Calculated properties

Al3NiRu2 in P4/mmm, tetragonal, in the unit cell of Fe2NiAl3 | rev-vdW-DF2+SOC | density of states within about 0.2 eV of the Fermi level 0.511 states/eV per atom
BiKSTe in R3m, rhombohedral | DFT (PBEsol) | lattice constant a 4.290 Å | lattice constant c 23.38 Å | density 5.452 g/cm³ | mean distance to the nearest neighbour 3.002 Å
Rb3KNa2Li2Te4 in Fmm2 | PBEsol+D3(BJ) (remark: doubtful: it includes the strain energy of another functional's geometry) | energy of formation -1.10 eV/atom
FeRu2LaO6 in R3, rhombohedral, -1.2% biaxial strain parallel to (0001) | SevenNet-l3i5 (machine-learned potential) | energy relative to the unstrained cell 1.903 meV/atom | mean in-plane stress, positive in tension -1.940 GPa
Al2InMn in I4/mmm, tetragonal | PBEsol+DMFT | largest lasting moment of a d shell in the paramagnet 2.140 μB | largest instantaneous moment of a d shell 2.695 μB
AlCo3Rh3Ta in Amm2, orthorhombic | r2SCAN meta-GGA | density of states within about 0.2 eV of the Fermi level 0.804 states/eV per atom
Cu2Pd4YSi in R-3m, rhombohedral, -1.5% biaxial strain parallel to (0001) | WC | density of states within about 0.2 eV of the Fermi level 0.460 states/eV per atom
Ni9FeTi2 in P4/mmm, tetragonal | MACE-MPA-0 (machine-learned potential) (remark: without LO-TO splitting) | top optical phonon 275 cm-1
Cd5MgSeTe5 in P3m1, trigonal | PET-OMat-S (machine-learned potential) (remark: without LO-TO splitting) | top optical phonon 247 cm-1
InAlS2Se in Cmc21, +3% biaxial strain in the (010) plane, other dimensions held | DD-r2SCANH | calculated band gap 2.73 eV
Ag2Pt9Cr in P4/mmm, tetragonal, FM | DFT (PBEsol) | density of states within about 0.4 eV of the Fermi level 1.044 states/eV per atom | spin polarisation near the Fermi level 17.27 % | largest spin moment on one atom 2.389 μB
Ga5AsSb4 in I-4, tetragonal, in the unit cell of In5AsSb4 | r2SCAN meta-GGA | elastic constant C44 27.72 GPa | Poisson's ratio (Hill average) 0.021 | longitudinal speed of sound in a polycrystal 3.390 km/s | transverse speed of sound in a polycrystal 2.371 km/s | elastic Debye temperature 237.1 K
indium monoselenide (InSe), nanosheet | r2SCAN meta-GGA | lattice constant a 4.035 Å | mean distance to the nearest neighbour 2.651 Å | height between the outermost atoms 5.329 Å
V2TiCN2 in I4/mmm, tetragonal | HSE06 hybrid DFT | energy of formation -1.05 eV/atom
CdBAsO5 in P3_121, trigonal | r2SCAN meta-GGA | calculated smallest direct gap 2.353 eV
CdSiCl6 in R-3, rhombohedral | DFT (PBEsol) | elastic constant C33 74.78 GPa | elastic constant C44 20.02 GPa | Poisson's ratio (Hill average) 0.269 | longitudinal speed of sound in a polycrystal 4.092 km/s | transverse speed of sound in a polycrystal 2.301 km/s | elastic Debye temperature 273.5 K
CrNb2CN2 in I4/mmm | PBEsol+SOC | density of states within about 0.2 eV of the Fermi level 0.428 states/eV per atom | largest spin moment on one atom 1.824 μB | largest orbital moment on one atom, in size 0.023 μB
PdPt5Ta4 in P4/mmm, tetragonal, [100] axis strained uniaxially by +4.5% | PET-OMAD-S (machine-learned potential) | volume 16.0 Å³/atom
Zn11Ca2Ba in Immm, orthorhombic, sheared by +1.12% between the [001] and [100] axes | r2SCAN meta-GGA | density of states within about 0.4 eV of the Fermi level 0.329 states/eV per atom | energy relative to the unstrained cell 0.180 meV/atom | shear stress 0.268 GPa
KTO (KTaO3) in Pm-3m, cubic, under biaxial strain of +2% in the (110) plane, other dimensions fixed | HSE06 hybrid DFT | mean electron mass 0.41 m_e; vs lab value: unstrained KTaO3 (perovskite, Pm-3m): electron mass 0.8 m_e (density-of-states, Seebeck coefficient)
FeSi2 in Cmce | r2SCAN meta-GGA | shear modulus (Hill average) 147.3 GPa | Young's modulus (Hill average) 353.9 GPa | Poisson's ratio (Hill average) 0.201 | longitudinal speed of sound in a polycrystal 8.807 km/s | transverse speed of sound in a polycrystal 5.388 km/s; vs lab value: Young's modulus 205 GPa
Cu2ErLaSi2 in P-3m1, trigonal | r2SCAN meta-GGA | volume 19.6 Å³/atom
Sc3GeN2 in P6_3/mmc, hexagonal | r2SCAN meta-GGA | energy of formation -1.73 eV/atom
Ca4Sb2S in I4/mmm, tetragonal | r2SCAN meta-GGA | mean electron mass 0.33 m_e
MgMnSe2 in P-4m2, +2% biaxial strain in the (001) plane | PET-OMat-S (machine-learned potential) | energy relative to the unstrained cell 2.122 meV/atom | mean in-plane stress, positive in tension 0.633 GPa
AgNa2KO2 in I4/mmm, tetragonal | r2SCAN meta-GGA (remark: doubtful) | hole mass (harmonic mean over directions) 1.939 m_e
Ag3Cu4 in I4/mmm | WC | density of states within about 0.2 eV of the Fermi level 0.307 states/eV per atom
CuKCsBrCl6 in P4_2/mmc, tetragonal | DFT (PBEsol) | energy of formation -1.06 eV/atom
Pt6CoMn in P4mm, tetragonal | DFT (PBEsol) | net moment 0.00 μB/atom
CuRu2Ti3 in P-3m1, trigonal | SCAN+rVV10 | density of states within about 0.2 eV of the Fermi level 0.530 states/eV per atom
Sn2CoMn in P6/mmm, hexagonal, collinear up-up-down state | DFT-LDA | calculated band gap 0.00 eV
triple perovskite barium nickel niobate, -2.25% [11-20] uniaxial strain, lateral dimensions fixed | BEEF-vdW | largest spin moment on one atom 1.583 μB; vs lab value: unstrained Ba3NiNb2O9 (P-3m1): ordered moment 1.81 μB (for Ni, 2 K, neutron powder diffraction)